Calculated properties

Crystal & Symmetry & Method & Remark & Bulk modulus [GPa] & measured \\
\hline
Ba$_2$AgAu & P3m1 & DFT-PBEsol & - & 15 & - \\
Sc$_2$AlN$_3$ & Pmmm & DFT-r2SCAN & - & 224 & - \\
AgGaP$_2$S$_6$ & C2 & PET-OMat-S+D3(BJ) (machine-learned potential) & - & 31 & - \\
FeCo2Sb & I4/mmm & DFT-PBEsol & - & 181 & - \\
VNb$_2$CN$_2$ & Amm2 & DFT-PBEsol & - & 318 & - \\
Hf$_2$CO & P4/nmm & SevenNet-0 (machine-learned potential) & - & 201 & - \\
PdAgZn$_2$ & Fm-3m & HISS & - & 122 & - \\
Ta$_4$CoSi & I422 & MACE-MPA-0 (machine-learned potential) & - & 243 & - \\
LaSeF & P-6m2 & DFT-PBEsol & - & 88 & - \\
Ag$_2$CdGeS$_2$Se$_2$ & C2 & DFT-PBEsol & - & 58 & - \\
Sc$_6$Al$_2$O & Fm-3m & SevenNet-0 (machine-learned potential) & - & 100 & - \\
MgZr2Si & P4/mmm & DFT-PBEsol & - & 103 & - \\
Ti$_3$ZnC$_2$ & P6$_3$/mmc & DFT-HSE06 & - & 157 & - \\
CrCo$_2$ & Immm & DFT-PBEsol & - & 273 & - \\
AgCd$_2$GaTe$_4$ & I-42m & PET-OMat-S (machine-learned potential) & - & 37 & - \\
Ca$_2$PdCu & Fm-3m & DFT-PBEsol & - & 53 & - \\
ZnBiCl & Cmcm & DFT (LDA) & - & 36 & - \\
MgZn$_2$S$_2$Se & I-4m2 & DFT-PBEsol & - & 67 & - \\
Lu$_4$C$_2$SbAs & P-6m2 & PET-OMat-S (machine-learned potential) & - & 91 & - \\
K$_2$GeH$_6$ & Fm-3m & MACE-MPA-0 (machine-learned potential) & - & 14 & - \\
ordered Cd$_{0.25}$Hg$_{0.75}$Te$_{0.25}$S$_{0.25}$Se$_{0.5}$ & Amm2 & Stillinger-Weber (force field) & - & 52 & - \\
ordered GaP$_{0.5}$As$_{0.25}$Sb$_{0.25}$ & I-4 & DFT-PBEsol & - & 71 & - \\
Ga2TeSSe & #9 & LC-ωPBE & - & 30 & - \\
MnZnCo2Se4 & P-42m & DFT-PBEsol & doubtful & 42 & - \\
YAlO$_3$ & R-3 & PET-OMat-S (machine-learned potential) & - & 169 & YAlO3 (Pnma): bulk modulus = 192 GPa (isothermal equation of state from diffraction to 8.8 GPa) \\
PdAuAgCu & I-4m2 & PET-OMat-S (machine-learned potential) & - & 129 & - \\
VP & P-6m2 & DFT-r2SCAN & - & 180 & - \\
ordered Mg$_{0.75}$Hg$_{0.25}$Se & P-43m & DFT-PBEsol & - & 49 & - \\
BaLaHf$_2$O$_6$ & P4/mmm & MACE-MPA-0 (machine-learned potential) & - & 162 & - \\
TaPtGa & F-43m & DFT-PBEsol & - & 195 & - \\
TaGeP & P4/nmm & HSE03 & - & 176 & - \\
Ti2MoAl2 & C2/m & DFT-HSE06 & - & 141 & - \\